DFT results

DFT-PBE predicts that AuInO3 in C2/c (-3% biaxial strain in the (010) plane) has a lattice constant a of 3.981 Å, a lattice constant b of 11.07 Å, a lattice constant c of 6.479 Å, a density of 8.774 g/cm³, a shortest distance from In to its first shell of neighbours of 2.155 Å and a longest distance from In to its first shell of neighbours of 2.344 Å.

PBE+D2 gives CsCl-type iron monoaluminide a density of states within about 0.2 eV of the Fermi level of 1.064 states/eV per atom, a mean Fermi velocity of 3.234 10⁵ m/s, a spin polarisation near the Fermi level of -74.55 % and a largest spin moment on one atom of 0.711 μB. In experiments on it, the ordered moment is 0 μB (for Fe).

Stillinger-Weber (force field) predicts that ordered Cd<sub>0.375</sub>Hg<sub>0.375</sub>Zn<sub>0.25</sub>Se in Cmm2 has a volume of 26.6 Å³/atom.

DFT-PBEsol gives In5BN6 in P3m1 a volume of 14.0 Å³/atom.

GW (G0W0 from PBE) gives Br1 K1 O3 in R3m ([0001]–[11-20] shear strain: +1.5%) (remark: doubtful: the step to a band edge, which was taken from another method's bands, may not hold here) a calculated smallest direct gap of 6.105 eV.

DFT-PBEsol predicts that fluorite-type PtSn<sub>2</sub> has a bulk modulus of 97 GPa.

HSE06@PBE gives 3C-silicon carbide in F-43m (under uniaxial strain of -3% in the [110] direction) a calculated smallest direct gap of 5.425 eV. Measurements on unstrained SiC (3C, F-43m) find a smallest direct gap of 6.0 eV (298 K).

DFT-PBE gives ordered YTa<sub>0.5</sub>Nb<sub>0.5</sub>O<sub>4</sub> in C2 ((001) in-plane biaxial strain of -1%) (remark: doubtful) an electron effective mass of 2.12 m_e.

AM05 predicts that PtCu<sub>2</sub> intermetallic in P-3m1 has a volume of 12.7 Å³/atom.

DFT-PBEsol predicts that ordered Ge<sub>0.8</sub>Sn<sub>0.2</sub> in I-4m2 has a volume of 25.7 Å³/atom.

PBEsol+D3(BJ) predicts that CuAu-ordered In<sub>0.5</sub>Ga<sub>0.5</sub>P (constrained to the InAlP<sub>2</sub> lattice) has a hole mass (harmonic mean over directions) of 0.140 m_e.

MACE-MPA-0 (machine-learned potential) gives ordered W<sub>0.5</sub>Mo<sub>0.5</sub>N in P-3m1 (remark: without LO-TO splitting) a highest zone-center phonon of 632 cm-1.

PET-OMAD-S (machine-learned potential) gives Ge1 Mg2 S4 Zn1 in P4mm a formation energy of -0.94 eV/atom.

GLLB-SC gives the hafnium titanium oxide Hf<sub>2</sub>TiO<sub>6</sub> in I4/mmm (at a pressure of 4 GPa) a calculated smallest direct gap of 3.297 eV.

DFT-r2SCAN gives ordered Sn<sub>0.125</sub>Ge<sub>0.125</sub>Si<sub>0.75</sub> in R3m a shear modulus (Hill average) of 58.79 GPa, a Young's modulus (Hill average) of 143.2 GPa, an elastic constant C11 of 169.9 GPa, an elastic constant C12 of 46.34 GPa and an elastic constant C13 of 37.69 GPa.

r2SCAN+rVV10 gives ordered W<sub>0.25</sub>Mo<sub>0.75</sub>Se<sub>3</sub> in Pm a hole mass (harmonic mean over directions) of 0.491 m_e.